DFT results

r2SCAN-L gives TaNbAsP [Pmm2, no. 25] a calculated bandgap of 0.00 eV.

OFR2 predicts that Ta5Zn [P-62m, no. 189] has a density of electronic states g(E) within roughly 0.2 eV on either side of the Fermi level of 1.331 states/eV per atom.

WC gives AgGeP [R3m, no. 160] (cell parameters taken from NaGeP) a density of electronic states g(E) within roughly 0.2 eV on either side of the Fermi level of 0.323 states/eV per atom and a Fermi-surface average of v_F of 5.673 10⁵ m/s.

r²SCAN gives Rb2CaThO4 [P2/m] a harmonic mean of the directional hole effective masses of 1.448 m₀.

r²SCAN predicts that BaSrSc2Se6 [Cm, no. 8] has a harmonic mean of the directional hole effective masses of 0.826 m₀.

PBEsol predicts that Si3Al5 [Cmmm, no. 65] has a heat of formation of 0.11 eV/atom.

PBEsol gives YPdP [F-43m, no. 216] (remark: without LO-TO splitting) an ω_max(Γ) of 226 1/cm.

PBEsol predicts that Y2Sc2CSb2 [I4/mmm, no. 139] has a ρ(300 K) of 70.1 micro-ohm cm.

PBEsol+DMFT gives Heusler FeCo2Ge (under uniaxial strain of +1.6% in the [111] direction) a largest lasting magnetic moment of any d shell in the paramagnetic regime of 2.581 μB and a maximum instantaneous local moment of a d shell of 2.767 μB.

WC predicts that hexagonal diamond tin (-1.5% isotropic strain within the (0001) plane) (remark: without LO-TO splitting) has an ω_max(Γ) of 198 1/cm. Experimentally, unstrained Sn (beta-Sn, body-centred tetragonal, I41/amd) has a highest zone-centre phonon of 125.1 cm⁻¹ (300 K, Raman scattering).

MACE-MPA-0 (machine-learned potential) predicts that ZrSi2O6 [C2/m, no. 12] (remark: without LO-TO splitting) has an ω_max(Γ) of 877 1/cm.

LDA gives MgYAl [P6_3/mmc, no. 194] a V/N of 22.3 Å^3/atom.

PBEsol predicts that Y4VP2Se [P2/m, no. 10] has a heat of formation of -0.99 eV/atom.

PBEsol predicts that Ti2Mo2C3 [I4/mmm, no. 139] has a c33 of 474.1 GPa, a c44 of 125.4 GPa, a Poisson's ratio (Voigt–Reuss–Hill average) of 0.255, a polycrystalline longitudinal sound velocity of 8.294 km/s, a transverse sound velocity v_t of the polycrystalline aggregate of 4.754 km/s and a θ_D from the mean sound velocity of 701.7 K.

mBEEF predicts that Ba2GaAl [R3m, no. 160] ((0001) in-plane biaxial strain of +4.5%, no out-of-plane cell relaxation) has a calculated bandgap of 0.00 eV.

PET-OMAD-S (machine-learned potential) predicts that MgTiIrTl [F-43m, no. 216] has a softest optical mode frequency at q = 0 (negative if unstable) of 125.1 1/cm.